1. MnHf3Se7 (C2/m): r2SCAN+rVV10 shear modulus of elasticity 27 GPa, E 67 GPa
2. HfSrTlSbO₆ (F4̄3m): r²SCAN shear modulus of elasticity 106 GPa, E 264 GPa
3. Th2CBr (R-3m): r2SCAN+rVV10 shear modulus of elasticity 46 GPa, E 116 GPa
4. PuY₃Ge₃ (R3c): r²SCAN shear modulus of elasticity 43 GPa, E 106 GPa
5. RhSn2 (I4/mcm): r²SCAN shear modulus of elasticity 55 GPa, E 143 GPa
6. VNb₁₁B₂₃H (P1): r²SCAN shear modulus of elasticity 222 GPa, E 530 GPa
7. YSbI₆ (R3): r2SCAN+rVV10 shear modulus of elasticity 7 GPa, E 18 GPa
8. Al39HfN40 (Cm): r²SCAN shear modulus of elasticity 127 GPa, E 316 GPa
9. Pt₂Ca₃ (P4/mbm): r²SCAN shear modulus of elasticity 29 GPa, E 75 GPa
10. Sc₇O₃N₄ (R3̄m): r²SCAN shear modulus of elasticity 148 GPa, E 356 GPa
11. Au₃Os₄Ti₂Hf₄ (I4/mmm): r²SCAN shear modulus of elasticity 77 GPa, E 204 GPa
12. Pd₆Ge₂Te (P6̄2c): r2SCAN+rVV10 shear modulus of elasticity 27 GPa, E 77 GPa
13. Zn₂EuBa₂ (I4/mmm): r²SCAN shear modulus of elasticity 11 GPa, E 28 GPa
14. SnRh₃ (Pm3̄m): r²SCAN shear modulus of elasticity 73 GPa, E 197 GPa
15. Be₄Pt₂Ni₃ (I4/mmm): r²SCAN shear modulus of elasticity 98 GPa, E 254 GPa
16. Hf₃CaN₄ (Cmmm): GGA-PBEsol shear modulus of elasticity 176 GPa, E 422 GPa
17. TaPtSi (Pnma): r²SCAN shear modulus of elasticity 82 GPa, E 222 GPa
18. Al3SbAs2 (Imm2): r2SCAN+rVV10 shear modulus of elasticity 40 GPa, E 100 GPa
19. A15 elemental iron: r²SCAN shear modulus of elasticity 72 GPa, E 189 GPa [lab value: Fe (Im-3m): Young's modulus = 211.9 GPa (single crystal, resonant ultrasound at room temperature); Fe (α bcc, Im-3m): shear modulus = 82 GPa]
20. AgPtRe (R3̄m): r²SCAN shear modulus of elasticity 77 GPa, E 206 GPa
21. VAl₂S₄ (Pnma): r2SCAN+rVV10 shear modulus of elasticity 47 GPa, E 118 GPa
22. OsCa₁₅O₁₆ (Im3̄m): r²SCAN shear modulus of elasticity 80 GPa, E 198 GPa
23. W₂Cu₃K₃S₇ (P2₁): r²SCAN shear modulus of elasticity 14 GPa, E 35 GPa
24. perovskite strontium hafnium sulfide: r2SCAN+rVV10 shear modulus of elasticity 44 GPa, E 111 GPa
25. Be₂Ca₂As₂S (R3̄m): r2SCAN+rVV10 shear modulus of elasticity 52 GPa, E 125 GPa
26. NbTiLaO₆ (P2₁2₁2₁): r²SCAN shear modulus of elasticity 77 GPa, E 201 GPa
27. tungstenite (tungsten(IV) sulfide) (P6₃/mmc): r2SCAN+rVV10 shear modulus of elasticity 43 GPa, E 105 GPa [lab value: WS2 (P63/mmc): Young's modulus = 302.4 GPa (monolayer)]
28. Cu₄Si (Cmcm): r²SCAN shear modulus of elasticity 51 GPa, E 139 GPa
29. Li2MnTe2 (P-3m1): r²SCAN shear modulus of elasticity 18 GPa, E 48 GPa
30. Pb3InTe4 (Pm-3m): r²SCAN shear modulus of elasticity 22 GPa, E 55 GPa
31. RhFe₅B₂O₁₂ (P2₁/m): r2SCAN+U shear modulus of elasticity 96 GPa, E 249 GPa
32. Ni₁₆Y₆Ge₇ (Fm3̄m): r²SCAN shear modulus of elasticity 65 GPa, E 169 GPa